Calculated properties

[DD-r²SCANH] K₂ZnTe₂ (#15): calculated largest energy gap near the Fermi level = 3.601 eV, calculated energy separation between the highest filled and lowest empty states = 3.601 eV [observed: K2ZnTe2 (Ibam): band gap 3.0 eV (powder, optical)]
[HISS] stannite-type CuMn2InSe4 (I-42m), Cr substituting for Mn, 1 in 8 (remark: doubtful): calculated largest energy gap near the Fermi level = 2.324 eV
[r²SCAN+D3(BJ)] In₅GaTeSe₅ (#156), neutral Ga_In (site 4 of 5), simulation box of 36 atoms: calculated largest energy gap near the Fermi level = 0.594 eV, calculated energy separation between the highest filled and lowest empty states = 0.594 eV
[HSE06] ordered Sn₀.₅Ge₀.₅O₂ (#47): calculated largest energy gap near the Fermi level = 2.716 eV, calculated energy separation between the highest filled and lowest empty states = 2.716 eV
[HSE06] ordered Sc₀.₁₂₅In₀.₅Ga₀.₃₇₅N (#8), Cd_In (site 2 of 4), 1 in every 8 substituted: calculated largest energy gap near the Fermi level = 1.465 eV, calculated energy separation between the highest filled and lowest empty states = 0.000 eV
[HSE06] Ga₅AlP₂As₄ (#25), neutral As_Ga (site 4 of 5), simulation box of 24 atoms: calculated largest energy gap near the Fermi level = 0.243 eV, calculated energy separation between the highest filled and lowest empty states = 0.000 eV
[evGW0@r²SCAN] SrHgAs₂O₇ (#2): calculated largest energy gap near the Fermi level = 3.864 eV, calculated energy separation between the highest filled and lowest empty states = 3.864 eV
[HSE06] InMoO₄F (#12), Ta_Mo, 1 in every 4 substituted: calculated largest energy gap near the Fermi level = 3.641 eV, calculated energy separation between the highest filled and lowest empty states = 1.794 eV, net spin magnetization integrated over the cell = 1 Bohr magnetons, maximum spin magnetic moment on a single atom = 0.773 Bohr magnetons